Calculated properties

r²SCAN run on InGa5Te5Se, atomically thin sheet, isotropic in-plane strain of +1.5% (remark: doubtful) finished: EA = 4.07 eV
GGA-PBEsol run on GeSi2O6 [No. 21], +2% isotropic strain within the (100) plane finished: theoretical Eg = 4.35 eV
EAM (force field) run on CuFeCoAu [Pmm2] finished: average volume per atom = 12.7 Å3/atom
GGA-PBEsol run on TaMoGeSi3 [Amm2], +0.75% biaxial strain in the (001) plane finished: density of electronic states g(E) within roughly 0.2 eV on either side of the Fermi level = 0.267 states/eV per atom, strain energy per atom = 2.057 meV per atom, mean in-plane normal stress in the tension-positive convention = 3.115 GPa
SevenNet-0 (machine-learned potential) run on Sr2RuSnO6 [P4/mmm] finished: elastic constant C44 = 61.59 GPa
GGA-PBEsol run on Zn4SeSTe2 [No. 10] finished: bulk modulus K = 75 GPa
RPBE run on YSc2Al2N5 [No. 160] (remark: doubtful: it includes the strain energy of another functional's geometry) finished: ΔHf = -1.27 eV/atom
GGA-PBE run on SrCaTa2O6 [No. 38], constrained to the SrCaRu2O6 lattice finished: density of electronic states g(E) within roughly 0.2 eV on either side of the Fermi level = 0.279 states/eV per atom
r²SCAN run on HfGeSiO6 [No. 3] finished: ΔHf = -2.77 eV/atom
r2SCAN+rVV10 run on MgCdZn2O4 [P4mm] finished: ρ = 5.558 g/cm3, mean nearest-neighbour (NN) spacing = 2.026 Å, lattice parameter a = 3.934 Å, cell parameter along the c axis = 6.400 Å, average Zn-site bond length (4 nearest neighbors) = 2.032 Å
LAK run on TiRe7 [No. 10] finished: density of electronic states g(E) within roughly 0.2 eV on either side of the Fermi level = 0.752 states/eV per atom
DFT-LDA run on cubic AlLaO3 [No. 221] finished: average volume per atom = 10.5 Å3/atom; vs expt.: volume 11.08 Å³/atom (diffraction)
DFT-LDA run on Ga2PBr [No. 187] (remark: doubtful) finished: average electron effective mass = 0.59 m₀
SevenNet-0 (machine-learned potential) run on PdNi3 [No. 47] finished: average volume per atom = 12.1 Å3/atom
GGA-PBEsol run on LaCeH6 [R-3m], -2.4% biaxial strain in the (11-20) plane finished: DOS spin polarization near EF = 96.46 %, highest spin magnetic moment among all atomic sites = 0.885 μB, strain energy per atom = 6.860 meV per atom, mean in-plane normal stress in the tension-positive convention = -4.291 GPa
LAK run on WSi2 [No. 191] (remark: doubtful) finished: mean Fermi velocity ⟨vF⟩ = 7.745 10⁵ m/s
GGA-PBE run on Ge5SiP6, atomically thin sheet, isotropic in-plane strain of +1.2% (remark: doubtful: the k-points may have missed a band edge, or a crossing of bands) finished: average electron effective mass = 0.28 m₀
GGA-PBEsol run on PbSiGe2 [No. 115], constrained to the SnSiGe2 lattice finished: bulk modulus K = 69 GPa
PBE+D3(BJ) run on SnSSe [Cm] finished: minimum distance from S to its nearest neighbors = 2.597 Å, longest center-to-vertex distance in the S coordination polyhedron = 2.617 Å
GGA-PBEsol run on AgBPb [No. 194] finished: density of electronic states g(E) within roughly 0.2 eV on either side of the Fermi level = 0.221 states/eV per atom
r²SCAN run on B2NAs [No. 115], -0.5% isotropic strain within the (110) plane finished: average volume per atom = 9.5 Å3/atom
GGA-PBEsol run on In2GaAs3 [No. 156], +4.5% biaxial strain parallel to (0001), zero out-of-plane strain finished: lowest zone-center optical phonon frequency (negative if imaginary) = 41.09 cm⁻¹
GGA-PBEsol run on Y2Sb4Te9, sheet, on the lattice of Bi2Sb4Te9 finished: EA = 4.20 eV
GGA-PBE run on V2WMoSe8 [No. 187] finished: theoretical Eg = 0.00 eV
PBE+D3(BJ) run on Sn5S7Se3 [No. 156] finished: average electron effective mass = 0.36 m₀
MACE-MPA-0 (machine-learned potential) run on MnFe5Se6 [P-3m1], -1.2% biaxial strain in the (0001) plane finished: strain energy per atom = 1.796 meV per atom, mean in-plane normal stress in the tension-positive convention = -1.504 GPa
GGA-PBEsol run on V6SnGe [P-6m2] finished: density of electronic states g(E) within roughly 0.2 eV on either side of the Fermi level = 1.241 states/eV per atom
r2SCAN+D3(BJ) run on wurtzite CdSe finished: bulk modulus K = 54 GPa; vs expt.: bulk modulus 53 GPa (wurtzite)
PBE+U run on EuZnSe2 [No. 62] finished: highest spin magnetic moment among all atomic sites = 6.740 μB
PET-MAD-S 1.6 (machine-learned potential) run on Ge5C [P-62m], -1% biaxial strain in the (0001) plane finished: average volume per atom = 18.3 Å3/atom
PBE+D3(BJ) run on CaZnCl4, atomically thin sheet, constrained to the CaCdCl4 lattice finished: EA = 4.12 eV
r2SCAN+rVV10 run on ScGe2SbS5 [No. 156] finished: ΔHf = -0.80 eV/atom